Calculated properties

formula; space group; system; method; remark; theoretical band gap [eV]; observed
cubic AlPdSn; F-43m; -; GGA-PBEsol; -; 0.0; -
Sc2HfTe4; Cmmm; +2% biaxial strain in the (001) plane, other dimensions held; GGA-PBEsol; -; 0.0; -
wurtzite SeZn; P63mc; P = 3 GPa; PBE0; -; 3.2; SeZn (wurtzite, P63mc) at ambient pressure: band gap = 2.8 eV (300 K, direct)
RuGaGe; F-43m; -; HSE; -; 0.0; -
orthorhombic BiCdPSi; I212121; -; r2SCAN+D4; doubtful: the gap is so narrow that the bands may be crossed or inverted; 0.1; -
tetragonal AlScZr; I4mm; -; GGA-PBEsol; -; 0.0; -
tetragonal Ag2HgS4Sn; I-42m; [001] axis strained uniaxially by +0.5%; HISS; -; 1.6; unstrained Ag2HgS4Sn (wurtzite-stannite, Pmn21): band gap = 1.32 eV
α-Bi2O3; -; +1.6% (001) biaxial strain, out-of-plane dimension fixed; HSE; -; 3.4; unstrained Bi2O3 (P21/c): band gap = 2.8 eV (approximate)
orthorhombic AlCuZn; Ama2; -; HSE; -; 0.0; -
cubic Cl3PSr3; Pm-3m; lattice fixed to that of Ca3PCl3; HSE; -; 1.9; -
tetragonal Ag4Au2NbS8Ta; P-4m2; biaxially strained by -1% in the (001) plane; r²SCAN; -; 1.5; -
CuBS2; I-42d; -; HSE; -; 2.8; optical gap = 3.61 eV (at an unstated temperature, by diffuse reflectance, on a powder)
wurtzite GaN; P63mc; [1-100] axis strained uniaxially by +1.2%; B3LYP; -; 3.5; unstrained GaN (2H, P63mc): band gap = 3.4 eV
hexagonal Au6InMg; P-6m2; -; HSE; -; 0.0; -
orthorhombic FI3; Cmc21; -; PBEsol+D3(BJ); -; 0.6; -
monoclinic BrCIP2Sr2; Cm; -; HSE; -; 2.1; -
orthorhombic Ge2IrPd; Pmc21; -; HSE; -; 0.0; -
tetragonal C2NbSi; I41/amd; -; BEEF-vdW; -; 0.0; -
orthorhombic AcNaPb2S3Se; Immm; -; GGA-PBEsol; -; 0.8; -
tetragonal AlGa2PSb2; I-4m2; -; OFR2; -; 0.0; -
orthorhombic BaSe3; Cmcm; -; GGA-PBEsol; -; 0.0; BaSe3 (P-421m): band gap = 1.6 eV (powder, optical absorption edge)
orthorhombic AlAs2Bi3Ga4; Imm2; -; HISS; -; 0.0; -
scheelite O4ScV; -; +1.5% (001) biaxial strain, out-of-plane dimension fixed; HSE; -; 4.1; unstrained O4ScV (I41/amd): optical gap = 3.49 eV (77 K, lowest band of the luminescence excitation spectrum)
orthorhombic B3W2; Imm2; -; WC; -; 0.0; -